ordered Hg₀.₅Zn₀.₅Se in P3m1, [0001] axis strained uniaxially by +1%; PBEsol; mean transverse strain ε_trans: -0.322 %
tantalum tin selenide TaSnSe₄, nanosheet; PBEsol; WF: 5.29 eV
magnesium tin oxide MgSn₅O₆ in P4mm, +1.5% biaxial (001) strain at constant perpendicular cell length; PBE+D3(BJ); orientationally averaged effective hole mass (harmonic average): 1.460 m0; total energy per atom referenced to zero strain: 3.874 meV/atom; direction-averaged in-plane stress σ_ip (positive for tension): 2.576 GPa
ordered Ga₀.₇₅Al₀.₂₅P in Amm2, under 4.5 GPa pressure; GFN1-xTB (tight binding); V/N: 20.9 A^3/atom
tantalum indium selenide TaInSe₂ in P6̄m2; PBE; density of states N(E) averaged over approximately E_F ± 0.2 eV: 0.435 states/eV per atom; Fermi velocity averaged over the Fermi surface: 4.628 10⁵ m/s; isotropically averaged Drude plasma energy: 3.501 eV; ħω_p,ab: 3.796 eV; Drude ħω_p (c-axis component): 2.819 eV; product of resistivity and electron mean free path, averaged over directions: 22.64 10⁻¹⁶ Ω m²
monoclinic CoGeO₃, treated as non-magnetic; MS2 (remark: doubtful: it includes the strain energy of another functional's geometry); relative energy (reference: run with ferromagnetic initial moments): 747.9 meV per Co atom
CdZnGeO₄ in Imma; MACE-MPA-0 (machine-learned potential) (remark: without LO-TO splitting); top zone-centre optical mode: 574 1/cm
barium zirconium titanium oxide Ba₂ZrTiO₆ in Pmm2, -2.25% biaxial (001) strain at constant perpendicular cell length; PBE; average distance from each atom to its closest neighbor: 2.130 angstrom; smallest first-neighbour distance of oxygen: 1.825 angstrom; maximum distance from O to its first-shell neighbors: 2.151 angstrom
Cd2BiCl in R3m; PBE+D3(BJ); density of states N(E) averaged over approximately E_F ± 0.2 eV: 0.203 states/eV per atom; Fermi velocity averaged over the Fermi surface: 3.890 10⁵ m/s
indium gallium aluminum oxide InGa₂AlO₆ in R3, -1.5% (0001) biaxial strain; PBEsol (remark: doubtful); orientationally averaged effective hole mass (harmonic average): 2.333 m0
delafossite PtCoO₂, [112̄0] axis strained uniaxially by -4.5%; r²SCAN; V/N: 10.0 A^3/atom
Ag₃IBr₂ in P3̄m1; RPBE; orientationally averaged effective hole mass (harmonic average): 0.620 m0; shear modulus (VRH average): 7.10 GPa; VRH-averaged elastic modulus E: 19.65 GPa; elastic stiffness constant C11: 38.26 GPa; elastic stiffness constant C12: 23.96 GPa
D022 TaGa₃; PBE; unit cell dimension a: 3.840 angstrom; unit-cell parameter c: 8.761 angstrom; density ρ: 10.03 g/cc; average distance from each atom to its closest neighbor: 2.715 angstrom; smallest first-neighbour distance of tantalum: 2.715 angstrom; maximum distance from Ta to its first-shell neighbors: 2.913 angstrom [lab value: a = 3.79, c = 8.94 Å (diffraction)]
lead strontium tin oxide PbSrSn₂O₆ in Fm3̄m; PBEsol; formation energy from the elements: -1.86 eV per atom
tungsten molybdenum nitride W₂MoN₃ in Amm2, -1.5% (010) biaxial strain; BLYP; density of states N(E) averaged over approximately E_F ± 0.2 eV: 0.550 states/eV per atom; total energy per atom referenced to zero strain: 10.12 meV/atom; direction-averaged in-plane stress σ_ip (positive for tension): -10.52 GPa
HfTaNbVO₈ in Cmm2; PET-OMat-S (machine-learned potential); V/N: 12.2 A^3/atom
intermetallic WCu in P4/nmm, +0.8% (100) biaxial strain; PET-MAD-S 1.6 (machine-learned potential); V/N: 14.2 A^3/atom
Sb₂AlP₂As in Cm; PBE+D3(BJ); mean distance between the aluminum site and the 4 closest atoms: 2.380 angstrom
MoZrS4 in Cmmm, at 1 GPa; r²SCAN; maximum distance from Mo to its first-shell neighbors: 2.441 angstrom; ΔV/V_0: -0.996 %
A-type Lu₂O₃ in P3̄m1, [0001] axis strained uniaxially by +0.8%; PET-MAD-S 1.6 (machine-learned potential); V/N: 12.7 A^3/atom [lab value: unstrained Lu2O3 (I213): volume = 13.94 Å³/atom (diffraction)]
zinc-blende ZnS in F-43m; PBE; electron effective mass: 0.17 m0 [lab value: electron mass = 0.34 m_e (zincblende, average mass at zone centre)]
WAsI in P6̄m2, in the unit cell of WPI; rev-vdW-DF2; density of states N(E) averaged over approximately E_F ± 0.2 eV: 0.721 states/eV per atom
cubic SnHfO₃, under 12 GPa pressure; PBEsol (remark: without LO-TO splitting); top zone-centre optical mode: 681 1/cm
lithium scandium yttrium sulfide Li₂ScYS₄ in C2/m; PBE; orientationally averaged effective hole mass (harmonic average): 0.741 m0
ordered Al₀.₆₂₅Ga₀.₃₇₅ in C2/m; PBE (remark: doubtful: it includes the strain energy of another functional's geometry); formation energy from the elements: 0.04 eV per atom
thallium nickel antimonide TlNiSb₂ in P4̄m2, in the unit cell of TlAlSb₂; PBE; density of states N(E) averaged over approximately E_F ± 0.2 eV: 0.520 states/eV per atom; Fermi velocity averaged over the Fermi surface: 4.207 10⁵ m/s
Al2O3 in Pna21, +1.5% shear strain between [001] and [010]; PET-MAD-S 1.6 (machine-learned potential); total energy per atom referenced to zero strain: 0.739 meV/atom; shear stress: 1.720 GPa
intermetallic Ru₅Pt₃ in P6̄m2, +2% (0001) biaxial strain; PBEsol; density of states N(E) averaged over approximately E_F ± 0.2 eV: 1.152 states/eV per atom; total energy per atom referenced to zero strain: 19.02 meV/atom; direction-averaged in-plane stress σ_ip (positive for tension): 10.33 GPa
cubic PbTiO₃ in Pm3̄m, Pmmm initial structure; AM05; calculated energy gap: 1.56 eV
intermetallic MnFePtNi₉ in P4mm; r²SCAN; density of states N(E) averaged over approximately E_F ± 0.4 eV: 0.816 states/eV per atom; spin polarization near the Fermi level: -59.51 %; highest spin magnetic moment among all atomic sites: 3.678 Bohr magnetons
MoSeTe in Pm; LDA (remark: doubtful); electron effective mass: 0.58 m0
HfZr₂CN₂ in C2; PBE; density of states N(E) averaged over approximately E_F ± 0.4 eV: 0.272 states/eV per atom